Simulation summary

| crystal | space group | system | theory | result | experiment |
|---|---|---|---|---|---|
| ReCl6 | R-3 | - | r²SCAN | density of states within about 0.2 eV of the Fermi level 0.511 states/eV per atom; spin polarisation near the Fermi level 99.91 %; largest spin moment on one atom 0.927 μB | - |
| Ag1 Al1 | P3m1, no. 156 | on the lattice of CoAl | LDA | density of states within about 0.2 eV of the Fermi level 0.234 states/eV per atom; mean Fermi velocity 7.395 10⁵ m/s | - |
| 3R-WS2 | R3m | - | vdW-DF-cx | volume 17.7 Å³/atom | volume = 17.74 Å³/atom (diffraction) |
| SnBiSbTe4 | - | sheet | PBE+D3(BJ) | theoretical smallest direct gap 0.824 eV | - |
| Cd1 Cu2 O4 Sn1 | C2/m, no. 12 | +0.75% biaxial strain in the (001) plane | PBE+U+D3(BJ) | energy relative to the unstrained cell 0.871 meV/atom; mean in-plane stress, positive in tension 1.348 GPa | - |
| Mn2Co2N | P4/mmm | -1% biaxial strain in the (110) plane | GGA-PBEsol | volume 10.0 Å³/atom | - |
| B-type Sc2O3 | C2/m | - | GGA-PBEsol | lattice constant a 13.18 Å; lattice constant b 3.185 Å; lattice constant c 7.976 Å; density 4.177 g/cm³; mean distance to the nearest neighbour 2.067 Å; β of the conventional cell 100.6 ° | density = 4.163 g/cm³ (monoclinic) |
| YInGaN3 | C2/m | - | GGA-PBEsol | mean electron mass 0.11 m_e | - |
| InGaO3 | R-3 | +1% uniaxial strain along [1-100] | GGA-PBEsol | energy relative to the unstrained cell 0.685 meV/atom; uniaxial stress, positive in tension 2.095 GPa | - |
| Li2 Mg1 Pb1 | Fm-3m, no. 225 | on the lattice of Li2CdPb | LDA | lowest optical phonon at the zone centre (negative if imaginary) 146.6 cm⁻¹ | - |
| BiInSeTe2 | - | sheet | GGA-PBE | lattice constant a 4.283 Å; mean distance to the nearest neighbour 2.985 Å; height between the outermost atoms 6.960 Å | - |
| TiCrC2 | R-3m | -2.4% uniaxial strain along [0001] | PET-OMat-S (machine-learned potential) | energy relative to the unstrained cell 6.343 meV/atom; uniaxial stress, positive in tension -8.837 GPa | - |